1. LiBPbO4 in I-4: SevenNet-l3i5+D3(BJ) (machine-learned potential) formation enthalpy -1.7 eV per atom
2. ZrPtSe2Te2, 2D form, -1.5% in-plane biaxial strain: GGA-PBEsol computed band gap Eg 0.0 eV
3. Cs2AgBiCl6 double perovskite, (111) in-plane biaxial strain of -3.6%: DFT-LDA me* 0.37 m₀
4. Y8O8STe3 in P4/mmm: GGA-PBEsol computed band gap Eg 1.0 eV
5. ordered Hf0.25Zr0.75N in C2/m, #12: GGA-PBE D(E) averaged from about 0.2 eV below to about 0.2 eV above EF 0.330 states/eV per atom
6. CoAuC2Se2 in Pc, #7, (001) in-plane biaxial strain of -1.5%, no out-of-plane cell relaxation: GGA-PBE strain energy per atom 5.323 meV per atom, half-trace of the in-plane stress tensor (compression negative) -4.433 GPa
7. TiO2(B) in C2/m: GGA-PBE atomic volume 12 Å^3/atom; vs observed: TiO2 (P42/mnm): volume 10.41 Å³/atom (diffraction)
8. AgPb3 in I4/mmm, #139, (100) in-plane biaxial strain of -1.5%: GGA-PBEsol atomic volume 26 Å^3/atom
9. In4GaAl2P7 in R3m: GGA-PBE atomic volume 24 Å^3/atom
10. MnZnTe2 in Cm, +0.75% biaxial strain in the (010) plane: GGA-PBE net magnetic moment μ 0.0 Bohr magnetons per atom
11. Y2Zn17 in R-3m, #166, ε_[0001] = +1.2%, uniaxial: PET-OMat-S (machine-learned potential) strain energy per atom 0.890 meV per atom, σ (uniaxial, tension positive) 1.456 GPa
12. ordered MnSe0.5Te0.5 in P3m1, #156: GGA-PBE (remark: not the ground state) net magnetic moment μ 2.5 Bohr magnetons per atom
13. ordered Ga0.5Al0.5As in P3m1, #156, (0001) in-plane biaxial strain of -1.6%: GW (G0W0@PBE) computed band gap Eg 1.6 eV
14. TiVFe2 in P4/mmm, #123, ε_[001] = +3.6%, uniaxial: MACE-MPA-0 (machine-learned potential) atomic volume 13 Å^3/atom
15. FeSi in Pm-3m, #221: GGA-PBEsol density 6.836 g/cm³, average nearest-neighbor distance 2.366 Å, unit cell dimension a 2.732 Å, d_min(Fe–any atom) 2.366 Å; vs observed: FeSi (Pm-3m): a = 2.77 Å (film, X-ray diffraction); FeSi (ε (cubic), P213): density 6.2 g/cm³ (300 K)
16. Si2CO2 in I-4m2, #119: LDA+U atomic volume 10 Å^3/atom
17. ScAlGa2O6 in R3, #146: MACE-MPA-0 (machine-learned potential) elastic constant C44 77.87 GPa, Poisson's ratio (Hill) 0.306, polycrystalline P-wave velocity 7.781 km s⁻¹, speed of sound (shear waves, polycrystal) 4.112 km s⁻¹, θD from the mean sound velocity 632.2 K
18. AlN, sheet, -0.8% uniaxial strain along a shortest lattice vector: GGA-PBEsol average nearest-neighbor distance 1.795 Å, vertical distance between the top and bottom atoms 0.000 Å, min. N–1NN distance 1.795 Å, distance from N to its farthest first-shell neighbor 1.797 Å, resulting in-plane strain in the transverse direction 0.376 %
19. GaAl2Sb2As in P3m1, #156: GGA-PBE elastic constant C44 27.88 GPa, Poisson's ratio (Hill) 0.252, empirical Vickers hardness estimate 4.631 GPa, polycrystalline P-wave velocity 4.591 km s⁻¹, speed of sound (shear waves, polycrystal) 2.644 km s⁻¹, θD from the mean sound velocity 288.2 K
20. Mo3Mn3B4 in Pm, #6: GGA-PBE formation enthalpy -0.4 eV per atom
21. PbZnTe2, sheet: GGA-PBE (remark: doubtful) CBM depth below vacuum 4.3 eV
22. Ag3Sb in P-6m2, #187: r²SCAN (remark: doubtful: it includes the strain energy of another functional's geometry) formation enthalpy 0.2 eV per atom; vs observed: Ag3Sb (Pmm2): formation enthalpy 0.841 kJ/mol, or 0.002179 eV/atom (298.15 K, solid-state galvanic cell)
23. LuDyFe4 in F-43m, #216: MACE-MPA-0 (machine-learned potential) atomic volume 16 Å^3/atom
24. ordered Ge1.5Si1.5N4 in Cc, #9, (001) in-plane biaxial strain of +1.5%, no out-of-plane cell relaxation: GGA-PBE strain energy per atom 7.362 meV per atom, half-trace of the in-plane stress tensor (compression negative) 6.529 GPa
25. In2GeSiO7 in Cm, #8: GGA-PBE min. In–1NN distance 2.117 Å, distance from In to its farthest first-shell neighbor 2.296 Å
26. InB3N2P2 in Cm, #8: rev-vdW-DF2 ⟨d⟩ from the In site to its 4 NNs 2.186 Å
27. PdCo in R-3m: GGA-PBE net magnetic moment μ 1.1 Bohr magnetons per atom; vs observed: PdCo (alloy, Fm-3m): saturation moment per atom 1.165 μB (magnetic induction)
28. ordered Ba0.5Ca0.5Pd2As2 in I4/mmm, #139: PET-OMAD-S (machine-learned potential) formation enthalpy -0.7 eV per atom
29. HfFeGe in P-62m, #189, (10-10) in-plane biaxial strain of -3%: GGA-PBEsol atomic volume 14 Å^3/atom
30. β-Fe2PO5 in I41/amd, -2% biaxial strain in the (001) plane: GGA-PBEsol net magnetic moment μ 0.0 Bohr magnetons per atom
31. Cd3Mn2O5 in P-1, #2: PBE+U atomic volume 13 Å^3/atom
32. Cd3S2Se in P3m1, #156, (0001) in-plane biaxial strain of -1%: PBE0@PBE computed direct band gap 2.207 eV